Compound  Space group  Case  Method  Remark  Result  expt.
TaAu3  Pmmn  -  r2SCAN meta-GGA  -  lowest optical phonon at the zone centre (negative if imaginary) 51.62 cm⁻¹  -
tetragonal In3Ga2Al2Sb7  I-4m2, No. 119  -  PET-MAD-S 1.6+D3(BJ) (machine-learned potential)  -  elastic constant C44 31.80 GPa; Poisson's ratio (Hill average) 0.285; Vickers hardness (empirical estimate) 3.620 GPa; longitudinal speed of sound in a polycrystal 3.881 km/s; transverse speed of sound in a polycrystal 2.126 km/s; elastic Debye temperature 224.4 K  -
orthorhombic Lu2MnCo2  Immm, No. 71  with the lattice vectors of Y2MnCo2  HISS  doubtful: it relaxed to a cell whose proportions differ from the given one's by over 8%  density of states within about 0.2 eV of the Fermi level 0.435 states/eV per atom; spin polarisation near the Fermi level 2.68 %; largest spin moment on one atom 4.404 μB  -
rhombohedral La2ZnHfO6  R-3, No. 148  -  MACE-MPA-0 (machine-learned potential)  without LO-TO splitting  highest zone-center phonon frequency 679 cm-1  -
tetragonal SrAg2GaGe  I4mm, No. 107  -  SevenNet-0 (machine-learned potential)  -  volume 22.3 Å³/atom  -
Ta4W5  P-3m1  -  EAM (force field)  -  shear modulus (Hill average) 109.9 GPa; Young's modulus (Hill average) 287.3 GPa; elastic constant C11 405.7 GPa; elastic constant C12 178.6 GPa; elastic constant C13 165.0 GPa; elastic constant C33 409.4 GPa  -
cubic Be2Zn  Fd-3m, No. 227  -  HSE06 hybrid DFT  -  Poisson's ratio (Hill average) 0.176; longitudinal speed of sound in a polycrystal 7.155 km/s; transverse speed of sound in a polycrystal 4.488 km/s; elastic Debye temperature 683.2 K  -
Y4Ti4Pb3Ge  I4mm  -  DFT-LDA  -  density of states within about 0.4 eV of the Fermi level 1.148 states/eV per atom; largest spin moment on one atom 0.000 μB  -
tetragonal MgTiIrPt  I-4m2, No. 119  -  OFR2  -  volume 14.8 Å³/atom  -
cubic LaYAgZn  F-43m, No. 216  -  DFT-LDA  -  formation energy -0.27 eV/atom  -
rhombohedral YLuO3  R32, No. 155  -  r2SCAN meta-GGA  -  density 7.362 g/cm³; mean distance to the nearest neighbour 2.208 Å; lattice constant a 5.709 Å; lattice constant c 14.95 Å; mean distance from the Lu site to its 6 nearest neighbours 2.246 Å  -
trigonal SrZn2F6  P-31m, No. 162  uniaxially strained by +1% along [1-100]  DFT (PBEsol)  -  lowest optical phonon at the zone centre (negative if imaginary) 93.14 cm⁻¹; mean electronic relative permittivity 2.320; long-wavelength refractive index (mean over directions) 1.523  -
tetragonal Y2MgAl  P4/mmm, No. 123  -  DFT-LDA  -  formation energy -0.30 eV/atom  -
cubic Rb2AsAgCl6  Fm-3m, No. 225  -  r2SCAN meta-GGA  without LO-TO splitting  highest zone-center phonon frequency 281 cm-1  -
orthorhombic CBrN  Pmmn, No. 59  at 6 GPa  PET-OMat-S+D3(BJ) (machine-learned potential)  without LO-TO splitting  highest zone-center phonon frequency 2239 cm-1  CBrN (Pmmn) at ambient pressure: highest zone-centre phonon = 2190 cm⁻¹ (polycrystal, 78 K, Raman)
trigonal Cu2Ta3  P-3m1, No. 164  -  MACE-MPA-0 (machine-learned potential)  -  elastic constant C11 188.9 GPa; elastic constant C12 201.8 GPa; elastic constant C13 127.0 GPa; elastic constant C33 276.6 GPa; elastic constant C44 30.01 GPa  -